We ran PBE+D3 on MgZn3S4 (P3m1) (under +1% of biaxial strain in the (0001) plane) and found that its calculated largest energy gap near the Fermi level is 2.359 eV and its calculated energy separation between the highest filled and lowest empty states is 2.359 eV. In experiments on Zn0.75Mg0.25S (alloy, P63mc), the band gap is 3.95 eV (film, 300 K, optical transmission).

When neutral H at an interstitial site in tetragonal MgZnO2 (magnesium zinc oxide) (P-4m2) (32-atom supercell) is calculated with DFT (PBE), the calculated largest energy gap near the Fermi level is 1.868 eV and the calculated energy separation between the highest filled and lowest empty states is 0.000 eV. Experiment gives Mg0.5Zn0.5O (alloy) a band gap of 4.5 eV (film).

When F substituting for O (site 5 of 5) in Al2GeSiO7 (Cm) (14.3% F) is calculated with HSE06@PBE, the calculated largest energy gap near the Fermi level is 3.221 eV, the calculated energy separation between the highest filled and lowest empty states is 1.632 eV and the total magnetic moment per cell is 1 Bohr magnetons.

We ran HSE06@PBE on neutral antisite S on the Se sublattice in orthorhombic Ge2SSe (Pmn2_1) (+2.4% biaxial epitaxial strain on (010) (ordered-phase indexing), 32-atom simulation cell) and found that its calculated largest energy gap near the Fermi level is 1.696 eV and its calculated energy separation between the highest filled and lowest empty states is 1.696 eV. In experiments on undoped Ge2SSe (alloy, Pnma), the band gap is 1.38 eV (polarised absorption and photoreflectance).

We ran DFT (PBE) on tetragonal AlSc2InN4 (aluminum scandium indium nitride) (I4/mmm) and found that its calculated largest energy gap near the Fermi level is 0.769 eV and its calculated energy separation between the highest filled and lowest empty states is 0.769 eV.

When the neutral Mg vacancy (6-fold site) in hexagonal Mg2Pd3O8 (magnesium palladium oxide) (P6_3mc) (26-atom supercell) is calculated with DFT (PBEsol), the calculated largest energy gap near the Fermi level is 0.737 eV and the calculated energy separation between the highest filled and lowest empty states is 0.000 eV.

We ran DFT (LDA) on the neutral S vacancy in trigonal Al4TeSe2S (P3m1) (32-atom supercell) and found that its calculated largest energy gap near the Fermi level is 0.202 eV and its calculated energy separation between the highest filled and lowest empty states is 0.202 eV.

When tetragonal ScGa2AlN4 (scandium gallium aluminum nitride) (P-42m) is calculated with DFT (r2SCAN), the calculated largest energy gap near the Fermi level is 2.853 eV and the calculated energy separation between the highest filled and lowest empty states is 2.853 eV.